Computed values

hexagonal TiN (titanium nitride) (P-6m2, No. 187)
functional: SevenNet-l3i5 (machine-learned potential)
incompressibility: 262 GPa
experiment: TiN (rock salt (B1), Fm-3m): bulk modulus = 288 GPa

BaEuAg2Cu2Ge4 (C222)
functional: SevenNet-0 (machine-learned potential)
incompressibility: 64 GPa

Mg5Be2Se3Te4 (R3m)
functional: PET-OMat-S+D3(BJ) (machine-learned potential)
incompressibility: 47 GPa

tetragonal Ta<sub>4</sub>Pd (I4/m, No. 87)
functional: EAM (force field)
incompressibility: 177 GPa

trigonal InB<sub>2</sub>NSb<sub>2</sub> (P3m1, No. 156), in the unit cell of GaB<sub>2</sub>NSb<sub>2</sub>
functional: PET-MAD-S 1.6 (machine-learned potential)
incompressibility: 141 GPa

monoclinic Ta<sub>3</sub>VMoC<sub>5</sub> (Cm, No. 8)
functional: PET-OMat-S (machine-learned potential)
incompressibility: 308 GPa

tetragonal Ba<sub>2</sub>TiGeO<sub>6</sub> (P4/mmm, No. 123)
functional: rigid-ion Morse (force field)
incompressibility: 175 GPa

monoclinic Pd<sub>8</sub>Ag<sub>3</sub> (C2/m, No. 12)
functional: SevenNet-0 (machine-learned potential)
incompressibility: 130 GPa

trigonal BaW<sub>2</sub>O<sub>6</sub> (P-31m, No. 162)
functional: DFT-PBEsol
incompressibility: 93 GPa

tetragonal ordered Sc<sub>0.25</sub>In<sub>0.5</sub>Al<sub>0.25</sub>N (P4/mmm, No. 123)
functional: DFT-PBEsol
incompressibility: 201 GPa

tetragonal Co<sub>2</sub>Pt<sub>4</sub>AuCu (P4mm, No. 99)
functional: EAM (force field)
incompressibility: 213 GPa

cubic ZrAgF<sub>6</sub> (Fm-3m, No. 225)
functional: SevenNet-l3i5 (machine-learned potential)
incompressibility: 77 GPa

orthorhombic LiGe<sub>2</sub>As<sub>3</sub> (Imm2, No. 44)
functional: PET-OMat-S (machine-learned potential)
incompressibility: 42 GPa

hexagonal YAgSi (P6<sub>3</sub>/mmc, No. 194)
functional: PET-OMat-S (machine-learned potential)
incompressibility: 85 GPa

La2Co2Ge (R-3m)
functional: MACE-MPA-0 (machine-learned potential)
remark: doubtful: the cell is unstable against strain in DFT
incompressibility: 55 GPa

tetragonal LaW<sub>2</sub>SiGeC (P4mm, No. 99)
functional: DFT-HSE06
incompressibility: 188 GPa

tetragonal Ti<sub>2</sub>Ir<sub>2</sub>Co<sub>2</sub>CdGa (P-4m2, No. 115), in the unit cell of Ti<sub>2</sub>Ir<sub>2</sub>Co<sub>2</sub>ZnGa
functional: PET-OMat-S (machine-learned potential)
incompressibility: 248 GPa

TiCuGa2 (Cmcm)
functional: DFT-PBEsol
incompressibility: 128 GPa

tetragonal MgRuNi<sub>2</sub>C (P4/mmm, No. 123)
functional: DFT-PBEsol
incompressibility: 211 GPa

rhombohedral AgCu<sub>8</sub> (R-3, No. 148)
functional: PET-OMat-S (machine-learned potential)
incompressibility: 133 GPa

tetragonal Fe<sub>5</sub>GaZn<sub>2</sub> (P4/mmm, No. 123)
functional: SevenNet-0 (machine-learned potential)
incompressibility: 157 GPa

cubic Cs<sub>2</sub>TlAlCl<sub>6</sub> (Fm-3m, No. 225), in the unit cell of Cs<sub>2</sub>TlRhCl<sub>6</sub>
functional: PET-OMAD-S+D3(BJ) (machine-learned potential)
incompressibility: 34 GPa

Hf3Pd4Si4 (Immm)
functional: DFT-r2SCAN
incompressibility: 181 GPa

gamma-InSe (R3m)
functional: rVV10
incompressibility: 28 GPa
experiment: bulk modulus = 35 GPa (3-layer polytype, ultrasonic measurement)

trigonal Co<sub>3</sub>Ni<sub>2</sub>Cu (P3m1, No. 156)
functional: PET-OMat-S (machine-learned potential)
incompressibility: 179 GPa

trigonal Ga<sub>2</sub>Al<sub>4</sub>N<sub>3</sub>P<sub>3</sub> (P3m1, No. 156)
functional: DFT-PBEsol
incompressibility: 115 GPa

WPd3 (Pm-3n), on the lattice of WNi3
functional: DFT-r2SCAN
incompressibility: 714 GPa

YCr3Ni2 (P6/mmm)
functional: PET-OMat-S (machine-learned potential)
incompressibility: 103 GPa

tetragonal ordered GaP<sub>0.2</sub>As<sub>0.4</sub>Sb<sub>0.4</sub> (I-4m2, No. 119)
functional: DFT-PBEsol
incompressibility: 63 GPa

tetragonal Be<sub>4</sub>MgTe<sub>5</sub> (I-4m2, No. 119)
functional: GFN1-xTB (tight binding)
incompressibility: 86 GPa

tetragonal Fe<sub>2</sub>Ni<sub>9</sub>Sn (P4/mmm, No. 123)
functional: MACE-MPA-0 (machine-learned potential)
incompressibility: 193 GPa

Hg2Cd5S7 (I-4m2)
functional: DFT-r2SCAN
incompressibility: 60 GPa